Within HSE06 fit to orders, FeTiO3F in Cc (transition: Néel) is found to have a T_N^MF (HSE06, energy mapping) of 422 K, a θ_CW (HSE06, fit to magnetic configurations) of -495 K, a magnon bandwidth from HSE06 energy mapping of 45 meV and a spin-wave speed c from a spin model fitted to HSE06 energies of magnetic orderings of 14.9 km s⁻¹.

Within HSE06 fit to orders, Li2Fe2Ru2O9 in P-3c1 (transition: Néel) is found to have a T_N^MF (HSE06, energy mapping) of 1166 K, a θ_CW (HSE06, fit to magnetic configurations) of -1051 K, a magnon bandwidth from HSE06 energy mapping of 224 meV and a spin-wave speed c from a spin model fitted to HSE06 energies of magnetic orderings of 29.5 km s⁻¹.

CuMn2O4 in P2_1/c, #14 (transition: Néel) was studied in HSE06 fit to orders, where its T_N^MF (HSE06, energy mapping) equals 220 K and its θ_CW (HSE06, fit to magnetic configurations) equals -266 K. Measurements on CuMn2O4 (Fd-3m) find a Curie-Weiss temperature of -284 K.

CoB2O4 in C2/c (transition: Néel) was studied in HSE06 fit to orders, where its T_N^MF (HSE06, energy mapping) equals 41 K, its θ_CW (HSE06, fit to magnetic configurations) equals 5 K, its magnon bandwidth from HSE06 energy mapping equals 11 meV and its spin-wave speed c from a spin model fitted to HSE06 energies of magnetic orderings equals 2.4 km s⁻¹.

CaCuO2 in P4/mmm, #123 (transition: Néel) was studied in HSE06 fit to orders, where its T_N^MF (HSE06, energy mapping) equals 774 K, its θ_CW (HSE06, fit to magnetic configurations) equals -905 K and its magnon bandwidth from HSE06 energy mapping equals 400 meV.

Within HSE06 fit to orders, LiNbO3-type FeInO3 in R3c, #161 (transition: Néel) is found to have a T_N^MF (HSE06, energy mapping) of 569 K, a θ_CW (HSE06, fit to magnetic configurations) of -611 K, a magnon bandwidth from HSE06 energy mapping of 59 meV and a spin-wave speed c from a spin model fitted to HSE06 energies of magnetic orderings of 20.8 km s⁻¹.

Within HSE06 fit to orders, MnO2 in I4/m (transition: Néel) is found to have a T_N^MF (HSE06, energy mapping) of 110 K, a θ_CW (HSE06, fit to magnetic configurations) of -59 K, a magnon bandwidth from HSE06 energy mapping of 22 meV and a spin-wave speed c from a spin model fitted to HSE06 energies of magnetic orderings of 4.1 km s⁻¹. As measured, MnO2 (phase not stated) has a Curie-Weiss temperature of -480 K.

Within HSE06 fit to orders, low-temperature orthorhombic La2CuO4 (transition: Néel) is found to have a T_N^MF (HSE06, energy mapping) of 588 K, a θ_CW (HSE06, fit to magnetic configurations) of -713 K, a magnon bandwidth from HSE06 energy mapping of 314 meV and a spin-wave speed c from a spin model fitted to HSE06 energies of magnetic orderings of 120.6 km s⁻¹.

Within HSE06 fit to orders, NiAs-type VTe (transition: Néel) is found to have a T_N^MF (HSE06, energy mapping) of 995 K, a θ_CW (HSE06, fit to magnetic configurations) of -814 K, a magnon bandwidth from HSE06 energy mapping of 177 meV and a spin-wave speed c from a spin model fitted to HSE06 energies of magnetic orderings of 65.1 km s⁻¹. When VTe (phase not stated) is measured, the Curie-Weiss temperature is 0 K.

VO in Pmmn, #59 (transition: Néel) was studied in HSE06 fit to orders, where its T_N^MF (HSE06, energy mapping) equals 1272 K, its θ_CW (HSE06, fit to magnetic configurations) equals -2457 K, its magnon bandwidth from HSE06 energy mapping equals 241 meV and its spin-wave speed c from a spin model fitted to HSE06 energies of magnetic orderings equals 65.8 km s⁻¹.

Within HSE06 fit to orders, Ti7Tc3O20 in I41md (transition: Néel) is found to have a T_N^MF (HSE06, energy mapping) of 188 K and a θ_CW (HSE06, fit to magnetic configurations) of -275 K.

Within HSE06 fit to orders, NaCaAlIrO6 in P4/n, #85 (transition: Néel) is found to have a T_N^MF (HSE06, energy mapping) of 223 K, a θ_CW (HSE06, fit to magnetic configurations) of -410 K, a magnon bandwidth from HSE06 energy mapping of 50 meV and a spin-wave speed c from a spin model fitted to HSE06 energies of magnetic orderings of 28.9 km s⁻¹.

FeRuO4 in I4_1md, #109 (transition: Néel) was studied in HSE06 fit to orders, where its T_N^MF (HSE06, energy mapping) equals 711 K, its θ_CW (HSE06, fit to magnetic configurations) equals -1065 K, its magnon bandwidth from HSE06 energy mapping equals 123 meV and its spin-wave speed c from a spin model fitted to HSE06 energies of magnetic orderings equals 35.2 km s⁻¹.

Within HSE06 fit to orders, Cu2O(SO4) in C2/c, #15 (transition: Néel) is found to have a T_N^MF (HSE06, energy mapping) of 57 K, a θ_CW (HSE06, fit to magnetic configurations) of 3 K, a magnon bandwidth from HSE06 energy mapping of 45 meV and a spin-wave speed c from a spin model fitted to HSE06 energies of magnetic orderings of 7.3 km s⁻¹. Experimentally, Cu2O(SO4) (C2/m) has a Curie-Weiss temperature of -75 K (along b, from the magnetic susceptibility, on a single crystal).

Within HSE06 fit to orders, CsFeO2 in P2_12_12_1, #19 (transition: Néel) is found to have a T_N^MF (HSE06, energy mapping) of 1359 K, a θ_CW (HSE06, fit to magnetic configurations) of -1441 K, a magnon bandwidth from HSE06 energy mapping of 139 meV and a spin-wave speed c from a spin model fitted to HSE06 energies of magnetic orderings of 46.6 km s⁻¹.

Within HSE06 fit to orders, YCu2O4 in C2/c, #15 (transition: Néel) (remark: from a doubtful fit) is found to have a T_N^MF (HSE06, energy mapping) of 16 K, a θ_CW (HSE06, fit to magnetic configurations) of 2 K, a magnon bandwidth from HSE06 energy mapping of 12 meV and a spin-wave speed c from a spin model fitted to HSE06 energies of magnetic orderings of 3.1 km s⁻¹.

LiMnO2 in I41/a (transition: Néel) was studied in HSE06 fit to orders, where its T_N^MF (HSE06, energy mapping) equals 136 K, its θ_CW (HSE06, fit to magnetic configurations) equals -142 K, its magnon bandwidth from HSE06 energy mapping equals 19 meV and its spin-wave speed c from a spin model fitted to HSE06 energies of magnetic orderings equals 5.7 km s⁻¹.

ZrVO3 in R3c, #161 (transition: Néel) was studied in HSE06 fit to orders, where its T_N^MF (HSE06, energy mapping) equals 170 K, its θ_CW (HSE06, fit to magnetic configurations) equals -220 K, its magnon bandwidth from HSE06 energy mapping equals 30 meV and its spin-wave speed c from a spin model fitted to HSE06 energies of magnetic orderings equals 10.8 km s⁻¹.

Within HSE06 fit to orders, TbCrO3 in Pnma (transition: Néel) is found to have a T_N^MF (HSE06, energy mapping) of 116 K, a θ_CW (HSE06, fit to magnetic configurations) of -120 K, a magnon bandwidth from HSE06 energy mapping of 21 meV and a spin-wave speed c from a spin model fitted to HSE06 energies of magnetic orderings of 6.9 km s⁻¹. Experimentally, it has a Curie-Weiss temperature of -110 K (Cr sublattice).

Nb2VS4 in Pbcn, #60 (transition: Néel) was studied in HSE06 fit to orders, where its T_N^MF (HSE06, energy mapping) equals 624 K, its θ_CW (HSE06, fit to magnetic configurations) equals -601 K, its magnon bandwidth from HSE06 energy mapping equals 109 meV and its spin-wave speed c from a spin model fitted to HSE06 energies of magnetic orderings equals 45.9 km s⁻¹.

Within HSE06 fit to orders, CuFeO2 in P41212 (transition: Néel) is found to have a T_N^MF (HSE06, energy mapping) of 893 K, a θ_CW (HSE06, fit to magnetic configurations) of -916 K, a magnon bandwidth from HSE06 energy mapping of 94 meV and a spin-wave speed c from a spin model fitted to HSE06 energies of magnetic orderings of 27.1 km s⁻¹.

CrSe in I4/mmm, #139 (transition: Néel) was studied in HSE06 fit to orders, where its T_N^MF (HSE06, energy mapping) equals 1891 K, its θ_CW (HSE06, fit to magnetic configurations) equals -2666 K, its magnon bandwidth from HSE06 energy mapping equals 275 meV and its spin-wave speed c from a spin model fitted to HSE06 energies of magnetic orderings equals 74.5 km s⁻¹. When CrSe (NiAs type, P63/mmc) is measured, the Curie-Weiss temperature is -185 K (polycrystal, magnetic susceptibility).

BaMn2N2 in I4/mmm, #139 (transition: Néel) was studied in HSE06 fit to orders, where its T_N^MF (HSE06, energy mapping) equals 3048 K and its θ_CW (HSE06, fit to magnetic configurations) equals -5015 K.